First-principles data

Q: What does HSE03 give for TaTiHf4Si4 [P4/m]?
A: The N(E) within ~0.4 eV of E_F is 0.501 states/eV per atom.

Task: estimate the hybrid DFT (HSE06) result for delta′-niobium mononitride [P63/mmc, No. 194] (+1% biaxial strain in the (11-20) plane, other dimensions held) (remark: without LO-TO splitting).
Answer: highest-frequency Γ mode without LO–TO splitting 671 cm^-1

Task: estimate the optB86b-vdW+SOC result for Fe3PdO [Pm-3m] (on the lattice of Fe3PdN).
Answer: net magnetic moment μ 1.57 μ_B/atom

Task: estimate the HSEsol result for MgCd3Zn2S6 [P3m1, No. 156].
Answer: calculated min. direct gap 2.418 eV

Task: estimate the rVV10 result for Pb6SSeTe4 [P3m1].
Answer: E_form -0.47 eV/atom

Q: What does hybrid DFT (HSE06) give for lanthanum nitride [I-43m, No. 217]?
A: The calculated bandgap energy is 1.37 eV.

Task: estimate the DFT-PBEsol result for Ga5As4Sb [I-4m2].
Answer: VRH shear modulus G 39.70 GPa, E_VRH 98.85 GPa, elastic stiffness coefficient c11 125.2 GPa, elastic stiffness coefficient c12 22.85 GPa, elastic stiffness coefficient c13 46.08 GPa and elastic stiffness coefficient c33 101.4 GPa

Task: estimate the HSE03 result for IrPd3 [I4/mmm, No. 139].
Answer: calculated bandgap energy 0.00 eV

Q: What does HISS give for ordered Ga0.5Al1.5NSb [Cmm2, No. 35]?
A: The N(E) within ~0.2 eV of E_F is 0.148 states/eV per atom.

Q: What does DFT-PBEsol give for Pd5Sn [C2] (remark: doubtful: it relaxed to a cell whose proportions differ from the given one's by over 8%)?
A: The elastic-constant Debye temperature T_D is 283.0 K.

Q: What does PET-OMAD-S (machine-learned potential) give for Ta3Mo2Rh [P4/mmm, No. 123]?
A: The elastic stiffness coefficient c44 is 65.75 GPa, the ν (Hill average) is 0.351, the v_L (polycrystal) is 4.745 km/s, the isotropic aggregate V_S is 2.271 km/s and the elastic-constant Debye temperature T_D is 300.9 K.

Task: estimate the DFT-PBEsol result for Na2OsZnC6N6 [Fm-3m, No. 225] (remark: without LO-TO splitting).
Answer: highest-frequency Γ mode without LO–TO splitting 2162 cm^-1

Q: What does BLYP give for barium iron tantalate [Fm-3m, No. 225] (remark: not the ground state)?
A: The largest single-site spin moment (m_max) is 4.020 μ_B.

Task: estimate the MACE-MPA-0 (machine-learned potential) result for NbV5In2 [I4/mmm].
Answer: E_form 0.05 eV/atom

Q: What does DFT-PBEsol give for Sr2CdC3N6 [C2/m, No. 12]?
A: The average volume per atom is 15.5 A^3/atom.

Q: What does DFT (r2SCAN) give for MoNAs [C2/m, No. 12]?
A: The N(E) within ~0.2 eV of E_F is 0.412 states/eV per atom.

Task: estimate the DFT-PBEsol result for YZnPO [R-3m, No. 166].
Answer: average volume per atom 16.0 A^3/atom

Q: What does N12 give for Hf2TiS4Se2 [Cm] (remark: doubtful: it includes the strain energy of another functional's geometry)?
A: The E_form is -1.30 eV/atom.

Task: estimate the DFT-PBEsol result for RuPb [Pm-3m, No. 221] (remark: doubtful).
Answer: N(E) within ~0.2 eV of E_F 0.287 states/eV per atom

Q: What does DFT (r2SCAN) give for ilmenite-type LiNbO3 [R-3] (+1% biaxial strain in the (0001) plane, other dimensions held)?
A: The lowest ω_opt(Γ) (< 0 if imaginary) is 171.0 cm^-1, the orientationally averaged electronic relative permittivity ε_r,∞ is 4.135, the mean long-wavelength refractive index is 2.034 and the signed birefringence (n_ε − n_ω) is -0.393.
As measured, unstrained LiNbO3 (R3c) has an electronic permittivity of 4.5 (single crystal, at 1060 nm, square of refractive index at 1.06 um), a refractive index of 2.29 (at 600 nm) and a size of the birefringence of 0.086 (single crystal, at 633 nm).

Task: estimate the DFT (LDA) result for Al4NSb3 [I-42m, No. 121].
Answer: average volume per atom 22.1 A^3/atom

Task: estimate the DFT (r2SCAN) result for Mo2RuNi [Pmm2, No. 25].
Answer: calculated bandgap energy 0.00 eV

Q: What does hybrid DFT (HSE06) give for Sn2AsTe [R-3m, No. 166] (remark: doubtful)?
A: The Fermi velocity averaged over the Fermi surface is 7.990 10⁵ m/s.

Task: estimate the optB88-vdW result for AgLaSn [P63/mmc] (remark: doubtful: it includes the strain energy of another functional's geometry).
Answer: E_form -0.56 eV/atom

Q: What does DFT-PBEsol give for Nb2TiNi [P4mm, No. 99]?
A: The N(E) within ~0.2 eV of E_F is 0.978 states/eV per atom, the orientationally averaged unscreened plasma frequency is 3.175 eV, the free-carrier plasma energy in the ab plane is 3.276 eV, the ω_p ∥ c is 2.965 eV, the (ρλ)_avg over directions is 15.34 10⁻¹⁶ Ω m² and the resistivity–mean free path product in the basal plane is 14.22 10⁻¹⁶ Ω m².

Task: estimate the DFT (r2SCAN) result for ZnInAlS4 [I-4, No. 82].
Answer: cell parameter a 5.525 Å, length of lattice vector c 10.42 Å, mass density 3.503 g/cc, average nearest-neighbor distance 2.302 Å, min. Zn–1NN distance 2.344 Å and maximum distance from Zn to its first-shell neighbors 2.344 Å

Q: What does SCAN0 give for ordered Cd0.5Zn0.5S0.5Se0.5 [P3m1, No. 156]?
A: The calculated min. direct gap is 3.115 eV.
Experimentally, Cd0.5Zn0.5S0.5Se0.5 (wurtzite, P63mc) has a band gap of 2.43 eV (film, 300 K, optical transmission).

Q: What does vdW-DF2 give for LiCuSc2Se4 [I-42m, No. 121] (+5.4% shear strain between [100] and [001])?
A: The E_strain is 3.713 meV/atom and the shear stress τ is 0.815 GPa.

Task: estimate the DFT-PBEsol result for RbAu2PS4 [I222, No. 23].
Answer: electron effective mass 0.54 m0

Q: What does PET-OMat-S (machine-learned potential) give for Ti6RhTe2 [P-62m]?
A: The elastic stiffness coefficient c44 is 52.84 GPa, the ν (Hill average) is 0.336, the v_L (polycrystal) is 5.051 km/s, the isotropic aggregate V_S is 2.513 km/s and the elastic-constant Debye temperature T_D is 320.0 K.

Q: What does WC give for TiCuZnSn [Pmmm]?
A: The N(E) within ~0.2 eV of E_F is 0.433 states/eV per atom and the Fermi velocity averaged over the Fermi surface is 4.690 10⁵ m/s.

Task: estimate the DFT (r2SCAN) result for Ti2Ru3Sb2 [R3m, No. 160].
Answer: average volume per atom 16.8 A^3/atom